Simulation summary

formula	symmetry	method	remark	magnetic moment [μB/atom]	expt.
yttrium manganate (YMnO3)	P63cm	r2SCAN+rVV10	-	0.27	YMnO3 (hexagonal, P63cm): saturation moment per atom 0.04 μB (in a saturating field, average per Mn over oxygen-deficient strained film on Al2O3 with coexisting ferromagnetic and antiferromagnetic regions, SQUID magnetometry)
GdNi	Cmcm	r2SCAN+D4	-	3.72	saturation moment per atom 3.7 μB (bulk magnetization)
La3Ni	Pnma	PBE	-	0.00	-
nickel(II) niobate (NiNb2O6)	Pbcn	PBE+D3	D3 may have made this false; in its own antiferromagnetic order	0.00	-
Th3Si2	P4/mbm	B3LYP	-	0.00	-
EuIr2Si2	I4/mmm	vdW-DF3-opt2	-	1.35	-
spinel nickel(II) chromite	Fd-3m	vdW-DF3-opt2	-	0.14	saturation moment per atom 0.0471 μB (spinel, 4 K)
C15 GdFe2	Fd-3m	RPBE	-	1.13	saturation moment per atom 1.12 μB (C15)
Co2TiGa	Fm-3m	r2SCANh	in its own antiferromagnetic order	0.00	saturation moment per atom 0.205 μB (L2_1)
Pt2B	P63/mmc	AM05	-	0.00	-
PrRu4P12	Im-3	revTPSS	4f moments left out	0.00	-
GdPt	Pnma	B3LYP	-	3.54	saturation moment per atom 3.35 μB (polycrystal, 4.2 K, spontaneous magnetization)